Simulation summary

Formula; Space group; System; Theory; Remark; Result; expt.
NiPdGeSi; Pmn21; (100) slab, 6.7 Å film; DFT (PBE); -; "average nearest-neighbor distance 2.335 Å; slab thickness between the outermost nuclei 5.000 Å; closest atom–atom distance 2.216 Å"; -
Zr2CN; P4/mmm; (110) surface, 6.9 Å film; r2SCAN meta-GGA; -; WF 2.77 eV; -
GeSi3C3Sn; Cm; P substituting for Si (next to 4 C), 16.7% P; revTPSS; -; density of states within about 0.4 eV of the Fermi energy 0.175 states/eV per atom; -
rutile rhodium dioxide; -; -; optB88-vdW; -; density of states within about 0.2 eV of the Fermi energy 0.663 states/eV per atom; -
AlGaO3; R3c; (11-20) slab, 7.3 Å film; DFT-LDA; -; E_vac − E_CBM 4.98 eV; -
ZrOs; Pm-3m; neutral Os vacancy (V_Os), 32-atom cell; DFT (PBE); -; density of states within about 0.4 eV of the Fermi energy 0.303 states/eV per atom; -
W4SSe7; P3m1; neutral native W interstitial (W_i), 36-atom cell, from the pure elements; rev-vdW-DF2; -; formation enthalpy 4.58 eV; -
TiSiC2; R3m; Sb dopant on a Si site (Sb_Si), under -1% of biaxial strain in the (0001) plane (on the ordered crystal's own axes), 1 in 16; PET-OMat-S (machine-learned potential); -; energy of substitution 2.07 eV; -
K5RbS6; Amm2; neutral S vacancy (site 1 of 2), 36-atom cell, from the pure elements; DFT (PBE); -; formation enthalpy 1.00 eV; -
Ru2GeSi; P4/mmm; (110) slab, 8.3 Å film; DFT (PBE); doubtful: it includes the strain energy of another functional's geometry; surface energy 1.39 J/m2; -
Ga7AlPt4; P-43m; -; MACE-MPA-0 (machine-learned potential); -; E_form -0.64 eV per atom; -
SnGe; F-43m; (110) slab, 6.5 Å film, hydrogen-capped; DFT (PBEsol); -; ionization potential (IP) 4.60 eV; -
BaSeS; Cc; -; DFT (PBE); -; closest atom–atom distance 2.292 Å; -
NiP2O6 (nickel metaphosphate); P-31m; neutral O vacancy (V_O), 27-atom cell, from the pure elements; DFT (PBEsol); not the ground state; formation enthalpy 5.08 eV; -
Zn4MgSeTe4; Imm2; -; PET-OMat-S (machine-learned potential); -; "Voigt–Reuss–Hill shear modulus 19.63 GPa; Hill-averaged Young's modulus 51.00 GPa"; -
HfO2 (hafnia); P42/nmc; Sn dopant on a Hf site (Sn_Hf), under +0.75% of biaxial strain in the (001) plane, 1 in 8; HSE06 hybrid DFT; -; "calculated largest eigenvalue gap in the neighborhood of the Fermi level 5.487 eV; calculated occupied-unoccupied gap 5.487 eV"; undoped HfO2 (phase not stated): band gap = 5.68 eV
TiS2 (titanium disulfide); P-3m1; 2D sheet, 3 layers; PBE+D3(BJ); -; WF 5.82 eV; -
PbLi3NaO4; P-1; -; r2SCAN meta-GGA; -; "average ε∞ 3.774; static refractive index n(0) averaged over directions 1.943"; -
RbK5Cl6; C2/m; (010) surface, 6.7 Å film; DFT (PBEsol); -; surface energy 0.29 J/m2; -
Ge2SeS; Pmc21; sheet, 1 layer; DFT-LDA; -; calculated smallest valence-to-conduction band gap at the same k-point 1.312 eV; bulk Ge2SeS (alloy, Pnma): smallest direct gap = 1.38 eV (polarised absorption and photoreflectance)
ScLu3S4; Pm-3m; neutral Sc vacancy (V_Sc), 32-atom cell; r2SCAN meta-GGA; -; "mean radial displacement of the defect's first coordination shell (positive outward) 0.020 Å; maximum atomic displacement in the host lattice 0.020 Å"; -
AlGa2P2As; P3m1; Mg dopant on an Al site (Mg_Al), 1 in 4; LAK; doubtful: the moment doesn't fit the electron count, so bands are partly filled on this k-mesh; "total spin moment ms of the cell 0.778 Bohr magnetons; largest local magnetic moment (spin contribution) 0.131 Bohr magnetons"; -
MnP-type chromium phosphide; -; (010) slab, 9.1 Å film; DFT (PBE); doubtful: it includes the strain energy of another functional's geometry; surface energy 2.10 J/m2; -
Ta2Se; P4/nmm; neutral Se vacancy, 24-atom cell; r2SCAN+D3(BJ); -; "mean radial displacement of the defect's first coordination shell (positive outward) -0.036 Å; maximum atomic displacement in the host lattice 0.078 Å"; -